Simulation summary

GGA-PBE run on Sn2Si4C5Ge [Cm, monoclinic], B incorporated on the Si sublattice (site 3 of 4), 25% B-doped (remark: doubtful) finished: electronic DOS in a window of about ±0.4 eV centered on the Fermi energy = 0.064 states/eV per atom
MACE-MPA-0+D3(BJ) (machine-learned potential) run on ordered Zr0.5Ti1.5S3O [Amm2, orthorhombic] finished: formation energy from the elements = -1.76 eV/atom
GGA-PBE run on tetragonal calcium tungsten oxide finished: cell volume per atom = 13.5 Å³/atom; vs experiment: volume 13.04 Å³/atom (298 K, diffraction)
DFT-LDA run on CoNi2Al3 [P4/mmm, tetragonal], (1 1 0) facet, 4.0 Å thick film (remark: doubtful: it includes the strain energy of another functional's geometry) finished: surface energy per unit area = 2.30 J m-2
r²SCAN run on BAlAsSb [R3m, rhombohedral], (11-20) facet, 7.7 Å thick film finished: EA = 4.38 eV
PET-MAD-S 1.6 (machine-learned potential) run on Li3Mg5 [Im-3m] finished: mixing energy relative to Li and Mg in the Im-3m structure = -46.14 meV/atom, Voigt-Reuss-Hill Poisson ratio ν_VRH = 0.265
GGA-PBE run on ordered Sn1.5Ge1.5N4 [R3, rhombohedral], neutral N vacancy (next to 2 Ge and 1 Sn), 28-atom supercell, referenced to the pure elements finished: formation enthalpy = 1.07 eV
GGA-PBEsol run on PtTe [R-3m, rhombohedral], neutral interstitial Pt, supercell size: 28 atoms finished: electronic DOS in a window of about ±0.4 eV centered on the Fermi energy = 0.446 states/eV per atom
WC run on dhcp Co [P63/mmc], (0001) surface, 13.9 Å film (remark: doubtful: it includes the strain energy of another functional's geometry) finished: surface energy per unit area = 2.43 J m-2; vs experiment: Co (Fm-3m): mean surface energy 2.282 J/m² (high temperature, near melting point)
GGA-PBE run on WAlBi [I4mm], neutral W vacancy, 27-atom cell finished: electronic DOS in a window of about ±0.4 eV centered on the Fermi energy = 0.368 states/eV per atom
PET-OMAD-S (machine-learned potential) run on PtPdSi2 [Pmn21, orthorhombic], (1 0 0) facet, 7.1 Å thick film finished: surface energy per unit area = 1.63 J m-2
r²SCAN run on BaCu2As2 [I4/mmm, tetragonal] finished: formation energy from the elements = -0.62 eV/atom
PBE+D3(BJ) run on ordered AlP0.5As0.5 [R3m, rhombohedral], neutral P vacancy, supercell size: 28 atoms finished: net spin magnetic moment per cell = 1 μ_B, maximum local spin moment = 0.057 μ_B
GGA-PBEsol run on Y3InC [Pm-3m], neutral In vacancy, 35-atom cell, from the pure elements finished: formation enthalpy = 3.82 eV
GGA-PBE run on Ga2AlN3 [Cm, monoclinic] finished: average distance from Al to its 4 nearest neighbors = 1.917 angstrom
DFT-LDA run on MgCuIn4S8 [F-43m] (remark: doubtful) finished: electronic DOS in a window of about ±0.4 eV centered on the Fermi energy = 0.310 states/eV per atom